DFT results

| Compound | Space group | Case | observed | Functional | Remark | Result |
|---|---|---|---|---|---|---|
| CrAlSe3 | Cmc21 | sheet, 1 layer | - | vdW-DF-cx | - | maximum spin magnetic moment on a single atom 2.989 μ_B |
| (0 1 0)-oriented Ba2Se3 surface | No. 36 | 8.8 Å film | - | r2SCAN | doubtful: it includes the strain energy of another functional's geometry | surface energy per unit area 0.3 J/m2 |
| AlInS3 | No. 12 | two-dimensional crystal, 1 layer | - | optPBE-vdW | - | enthalpy of formation -0.9 eV per atom |
| ZrTiGe | I4/mmm | (001) surface, 14.8 Å film | - | HISS | - | WF 3.3 eV |
| (1 1 0)-oriented RaO surface | No. 225 | 10.0 Å film | - | SCAN+rVV10 | - | ionization potential (IP) 2.5 eV |
| Sn2Zn2Ag3CuS8 | No. 1 | - | - | r²SCAN-L | doubtful: it includes the strain energy of another functional's geometry | ΔE_mix vs. Pmc21 Cu2ZnSnS4 and Pmc21 Ag2ZnSnS4 6.287 meV per atom |
| YRhPdZn | F-43m | - | - | SevenNet-l3i5 (machine-learned potential) | - | cell volume per atom 18 Å3/atom |
| Ga2In2SSe3 | No. 6 | two-dimensional crystal, 1 layer | - | mTASK | - | directionally averaged hole effective mass (harmonic mean) 3.941 mₑ |
| CdI2-type ZrTe2 | - | Ta-for-Zr substitution, 1 in 9 | - | rev-vdW-DF2 | - | substitutional energy 1.9 eV |
| La7Bi3N2 | I4/mmm | neutral Bi-on-La antisite (site 1 of 3), 24-atom cell | - | HSE06 | - | density of states within about 0.4 eV of the Fermi energy 0.560 states/eV per atom |
| (1 0 1)-oriented Zr2La2O5Te2 surface | No. 139 | 4.1 Å film | - | r²SCAN+D3(BJ)-ATM | - | ionization potential (IP) 4.3 eV |
| W7Cr6 | R-3m | (10-11) surface, 4.1 Å film | - | PBEsol | - | density of states within about 0.2 eV of the Fermi energy 1.260 states/eV per atom; near-E_F spin polarization 19.10 %; maximum spin magnetic moment on a single atom 1.985 μ_B |
| Fe8Sn | I4/mmm | (001) surface, 7.1 Å film | - | LDA | - | density of states within about 0.2 eV of the Fermi energy 1.153 states/eV per atom; near-E_F spin polarization -28.06 %; maximum spin magnetic moment on a single atom 2.580 μ_B |
| Bi2Sn4P | No. 166 | - | - | OFR2 | - | density of states within about 0.4 eV of the Fermi energy 0.422 states/eV per atom |
| Ge2C | No. 119 | - | - | HSE06 | doubtful | computed lowest direct band-gap energy E_dir 0.483 eV |
| W2Zr2C3 | No. 166 | - | - | PET-OMat-S (machine-learned potential) | - | lowest zone-center optical phonon frequency (negative if imaginary) 74.55 1/cm |
| CsClF6 | No. 148 | - | - | HSEsol | - | computed electronic band gap 4.6 eV |
| Fe4Ti3Zr | No. 123 | neutral Fe vacancy, 32-atom cell, from the pure elements | - | r²SCAN+rVV10 | - | defect formation energy 1.2 eV |
| FrLiAg2S2 | C2/m | - | - | r2SCAN | - | effective mass of electrons 0.43 mₑ |
| AgUBa3S6 | No. 167 | - | - | HSEsol | - | maximum spin magnetic moment on a single atom 1.211 μ_B |
| (0 0 1)-oriented monoclinic MnGeO3 surface | - | 5.2 Å film | - | EV93 | not the ground state | total magnetic moment per atom 1.0 μB/atom |
| Al5Co6Ti | No. 65 | - | - | r2SCAN | - | a-axis lattice constant 4.018 Å; unit-cell parameter b 12.06 Å; c 5.706 Å |
| Ta4Ba5O15 | No. 164 | Cu-for-Ta substitution (3-fold site), 1 in 4 | undoped Ta4Ba5O15 (P-3m1): band gap = 3.98 eV (powder, UV-vis diffuse reflectance) | DD-r²SCANH | - | computed largest E_g near the Fermi energy 3.092 eV; computed gap between the highest occupied and lowest unoccupied levels 2.011 eV |
| Ga2InBa5 | No. 69 | Sn-for-Ga substitution, 1 in 8 | - | r2SCAN | - | a-axis lattice constant 12.48 Å; unit-cell parameter b 12.54 Å; c 17.45 Å; average distance from the dopant site to its nearest neighbor 2.814 Å; atomic volume change ΔΩ/Ω_0 0.739 % |
| BaAl2S2Se2 | Cccm | O substituting for S, 1 in 8 | - | DD-r²SCANH | - | computed largest E_g near the Fermi energy 5.050 eV; computed gap between the highest occupied and lowest unoccupied levels 5.050 eV |
| Mg3BN3 | No. 123 | Sb-for-Mg substitution (5-fold site), 1 in 24 | - | r2SCAN | doubtful | net spin magnetisation per cell 0.116 μ_B; maximum spin magnetic moment on a single atom 0.003 μ_B |
| Ga2BaO4 | No. 40 | neutral Ba vacancy, 42-atom cell, from the pure elements | - | SCAN+rVV10 | doubtful: it includes the strain energy of another functional's geometry | defect formation energy 10.2 eV |
| PtMo12Ge3 | No. 47 | neutral Mo vacancy (site 3 of 5), 32-atom cell, from the pure elements | - | r2SCAN | - | defect formation energy 2.6 eV |
| Ba2AgAuSb2 | P-6m2 | - | - | HSEsol | - | density of states within about 0.4 eV of the Fermi energy 0.041 states/eV per atom |
| AuCuF5 | No. 15 | - | - | r²SCAN+rVV10 | - | a-axis lattice constant 6.720 Å; unit-cell parameter b 7.930 Å; c 6.859 Å |
| W2CuYO8 | No. 2 | - | - | r2SCAN | doubtful: two programs disagree under PBEsol | R at 589 nm 24.97 %; Im(ñ) at 589 nm 0.675 |
| CoMnSb | No. 225 | Ge-for-Sb substitution (site 1 of 2), 1 in 8 | - | PBEsol | - | a-axis lattice constant 11.31 Å; average distance from the impurity site to the 10 nearest atoms 2.661 Å; atomic volume change ΔΩ/Ω_0 -1.819 % |